Computed values

Cu4Hg2SiGeS8 (Pm), +1% uniaxial strain along [100] by DFT (r2SCAN) (remark: without LO-TO splitting) → highest zone-center phonon 499 cm⁻¹
BaSi6N8O (Imm2), -3.6% biaxial strain in the (001) plane by DFT-PBEsol (remark: without LO-TO splitting) → highest zone-center phonon 1200 cm⁻¹
tetragonal AgMg6Rh (I4/mmm) by PET-OMat-S (machine-learned potential) (remark: without LO-TO splitting) → highest zone-center phonon 261 cm⁻¹
Ga2AsSb (P3m1), +2.4% uniaxial strain along [11-20], other dimensions held by DFT-PBEsol (remark: without LO-TO splitting) → highest zone-center phonon 247 cm⁻¹
trigonal O6SnSrW (P312) by DFT-PBEsol (remark: without LO-TO splitting) → highest zone-center phonon 764 cm⁻¹
pyrochlore Lu2O7V2, at 9 GPa by DFT (r2SCAN) (remark: without LO-TO splitting) → highest zone-center phonon 766 cm⁻¹
tetragonal CuInS4Sn (I-4) by DFT-PBEsol (remark: without LO-TO splitting) → highest zone-center phonon 331 cm⁻¹; vs lab value: CuInS4Sn (alloy, Fd-3m): highest zone-centre phonon = 353 cm⁻¹ (Raman)
alpha-V2O5 (Pmmn) by DFT (r2SCAN) (remark: without LO-TO splitting) → highest zone-center phonon 1055 cm⁻¹; vs lab value: highest zone-centre phonon = 992 cm⁻¹ (Raman spectroscopy)
Cd2OS (Cm) by DFT-PBEsol (remark: without LO-TO splitting) → highest zone-center phonon 432 cm⁻¹
orthorhombic Hf3Pb (Cmcm) by hybrid DFT (HSE06) (remark: without LO-TO splitting) → highest zone-center phonon 144 cm⁻¹
trigonal In2NP (P3m1), at 0.5 GPa by PET-OMAD-S (machine-learned potential) (remark: without LO-TO splitting) → highest zone-center phonon 527 cm⁻¹
orthorhombic HgS2Zn (Pmn21), +0.75% biaxial strain in the (001) plane by DFT-PBEsol (remark: without LO-TO splitting) → highest zone-center phonon 319 cm⁻¹